Simulation summary

Al4Ag in R-3m by PBEsol (remark: without LO-TO splitting) -> highest Γ-point phonon frequency 332 cm⁻¹
AgHS in Aem2, +1.5% biaxial strain in the (100) plane, other dimensions held by PET-OMat-S+D3(BJ) (machine-learned potential) (remark: without LO-TO splitting) -> highest Γ-point phonon frequency 2399 cm⁻¹
ZnNi4La in Cmmm, same cell size and shape as LaPd4Zn by PBEsol (remark: without LO-TO splitting) -> highest Γ-point phonon frequency 190 cm⁻¹
CuZrHf4 in P4/mmm by PBEsol (remark: without LO-TO splitting) -> highest Γ-point phonon frequency 155 cm⁻¹
SnKH in Ama2, biaxially strained by -3% in the (001) plane by HSE06 (remark: doubtful: the cells may differ in a second way, such as a distortion that only some of them made, so their differences needn't come from the stated change; without LO-TO splitting) -> highest Γ-point phonon frequency 1531 cm⁻¹
Al4Hf2La in I4/mmm by PBEsol (remark: without LO-TO splitting) -> highest Γ-point phonon frequency 329 cm⁻¹
AgNiP in F-43m by PET-OMat-S (machine-learned potential) (remark: without LO-TO splitting) -> highest Γ-point phonon frequency 261 cm⁻¹
rutile tin(IV) oxide, +3.6% [001]/[110] shear strain by HSE06 (remark: without LO-TO splitting) -> highest Γ-point phonon frequency 776 cm⁻¹; vs lab value: unstrained SnO2 (rutile, P42/mnm): highest zone-centre phonon 776 cm⁻¹ (single crystal, B2g, Raman)
AgTi2 in I4/mmm by PBEsol (remark: without LO-TO splitting) -> highest Γ-point phonon frequency 296 cm⁻¹
GaNi6As in P4/mmm by PBEsol (remark: without LO-TO splitting) -> highest Γ-point phonon frequency 293 cm⁻¹
ordered InAs0.8Sb0.2 in I-4, +1.2% [001]/[110] shear strain by r2SCAN (remark: without LO-TO splitting) -> highest Γ-point phonon frequency 220 cm⁻¹
RuLa2Se in P4/mmm by PBEsol (remark: without LO-TO splitting) -> highest Γ-point phonon frequency 210 cm⁻¹
RuZr2Si2 in Immm by HSE06 (remark: without LO-TO splitting) -> highest Γ-point phonon frequency 441 cm⁻¹
Sn7C in Pmm2, [001] axis strained uniaxially by +0.75% by PBEsol (remark: without LO-TO splitting) -> highest Γ-point phonon frequency 488 cm⁻¹
chalcopyrite zinc germanium diphosphide, +1.12% [100]/[001] shear strain by r2SCAN (remark: without LO-TO splitting) -> highest Γ-point phonon frequency 394 cm⁻¹; vs lab value: unstrained ZnGeP2 (I-42d): highest zone-centre phonon 399 cm⁻¹ (optical phonon spectroscopy)
Sn2GeSi9 in P3m1 by r2SCAN (remark: without LO-TO splitting) -> highest Γ-point phonon frequency 480 cm⁻¹